crystal, space group, case, theory, net magnetic moment μ [μB per atom], measured
Co2Cu2Ni, P-1, -, optPBE-vdW, 0.7, -
Co2NiPt2, "R3m, No. 160", -, MN15-L, 1.2, -
MgO6V2Zn, "Amm2, No. 38", UUD spin structure, r2SCAN0, 0.1, -
Fe3Ga, Pm-3n, -, r2SCAN, 1.9, -
Al2Fe9Ga, "C2/c, No. 15", -, r2SCAN, 1.8, -
AsCo2MgP, "Fmm2, No. 42", ordered variant in Fmm2, TM, 0.2, -
Heusler Co2GaHf, -, -, r2SCAN, 0.3, saturation moment per atom = 0.15 μB
AlMn2Zn, "P4/mmm, No. 123", -, r2SCAN, 1.5, -
Co3Rh, "P-6m2, No. 187", with the lattice vectors of FeCo3, rVV10, 1.3, -
NpPt, "Cmcm, No. 63", (001)-plane biaxial strain: +2%, optB88-vdW, 1.9, -
AlCoCuRu, "P4mm, No. 99", "+3% shear, axes [001] and [110]", PBEsol, 0.4, -
Co3N, P6322, -1.6% biaxial strain in the (10-10) plane, PBEsol, 0.6, -